Simulation summary

According to MVS, GaN in R3m, rhombohedral (cell parameters taken from AlN) has an electron effective mass of 0.22 mₑ. When unstrained GaN (P63mc) is measured, the electron mass is 0.22 m_e (300 K, experimental literature value). At the DFT-LDA level, BaSrAu2S2F2 in P4mm, tetragonal shows an electron effective mass of 0.26 mₑ. At the DFT-LDA level, KNiSbBr2Cl4 in C2 shows an electron effective mass of 4.39 mₑ. At the SCAN+rVV10 level, Li2SnGeSe4 in Cm shows an electron effective mass of 0.34 mₑ. According to HLE17, MgHg2Zn3Te6 in Pmm2, orthorhombic has an electron effective mass of 0.10 mₑ. At the DFT-LDA level, C20H13Br2N in P-1, triclinic (remark: doubtful) shows an electron effective mass of 6.09 mₑ. At the r2SCAN meta-GGA level, Cu2HgSiS2TeSe in P1, triclinic shows an electron effective mass of 0.11 mₑ. According to optB88-vdW, C10H18Br2N4S2Sn in P-1, triclinic ([010] axis strained uniaxially by +2.4%) (remark: doubtful: the cells may differ in a second way, such as a distortion that only some of them made, so their differences needn't come from the stated change) has an electron effective mass of 4.13 mₑ. At the HSE06+D3 level, SiH4 in I-43m, cubic shows an electron effective mass of 0.94 mₑ. At the DFT-LDA level, BiInF6 in R-3, rhombohedral shows an electron effective mass of 0.65 mₑ. According to DFT (PBEsol), Li2CN2 in I4/mmm, tetragonal has an electron effective mass of 0.74 mₑ. According to r2SCAN meta-GGA, Pb2ZrSnO6 in Pmm2 (+1% biaxial strain in the (001) plane) has an electron effective mass of 0.36 mₑ. According to vdW-DF-cx, SbOBr in P4/nmm, tetragonal (+4.5% equibiaxial strain in (001), other strain components zero) (remark: doubtful: it relaxed to a cell whose proportions differ from the given one's by over 8%) has an electron effective mass of 0.33 mₑ. According to r2SCAN meta-GGA, Mg2GaSbN4 in Pmc2_1, orthorhombic has an electron effective mass of 0.18 mₑ. At the DFT (PBEsol) level, CsKTeF6 in P312, trigonal shows an electron effective mass of 1.95 mₑ. According to DFT (PBEsol), wurtzite-stannite Cu2ZnGeS4 in Pmn2_1, orthorhombic (+1.6% strain along [010], no Poisson relaxation) has an electron effective mass of 0.12 mₑ.